First-principles data

compound	space group	case	method	result	experimental value
Co5Al2In	I4/mmm, tetragonal	-	DFT (r2SCAN)	E_form -0.14 eV/atom	-
K3In2I5	I4/mmm	-	DFT (r2SCAN)	calculated smallest direct gap 2.065 eV	-
scheelite-type silver periodate	-	-	DFT-PBEsol	ρ 6.104 g/cm^3; mean nearest-neighbor separation 1.925 angstrom; lattice constant a 5.285 angstrom; lattice constant c 11.64 angstrom; mean bond length between the I site and its 4 nearest neighbours 1.822 angstrom	density 5.57 g/cm³, a = 5.37, c = 12.01 Å (scheelite type)
KCd2InSe2S2	Fmm2, orthorhombic	-	DFT (r2SCAN)	ρ 4.328 g/cm^3; mean nearest-neighbor separation 2.585 angstrom; lattice constant a 9.067 angstrom; unit-cell edge length b 9.801 angstrom; lattice constant c 10.38 angstrom; mean bond length between the K site and its 4 nearest neighbours 3.078 angstrom	-
SrCaAu2Ga2	P-3m1	-	DFT (LDA)	mean atomic volume 21.7 Å³ per atom	-
zinc-blende SiGe	-	uniaxial strain ε = +1.5% along [110]	Tersoff (force field)	E_strain 2.169 meV per atom; applied uniaxial stress (σ > 0 for tension) 2.183 GPa	-
W2Nb2Te5Se3	Pm, monoclinic	-	rVV10	mean bond length between the Nb site and its 6 nearest neighbours 2.737 angstrom	-
tellurium	P3121, trigonal	uniaxial strain ε = -0.5% along [0001]	PET-OMat-S (machine-learned potential)	mean atomic volume 35.2 Å³ per atom	unstrained Te (P3121): volume 33.94 Å³/atom (diffraction)
Cs2Li3At5	C2/m, monoclinic	-	DFT-PBEsol	E_form -1.31 eV/atom	-
AuAsCO	P21/m, monoclinic	constrained to the AgAsCO lattice	rVV10	calculated smallest direct gap 0.978 eV	-
Al4PAs3	Pmm2, orthorhombic	uniaxial strain ε = -1.5% along [001]	hybrid DFT (HSE06)	calculated bandgap 1.99 eV	-
CaCu2GaSi	I4mm	-	LAK	mean atomic volume 17.4 Å³ per atom	-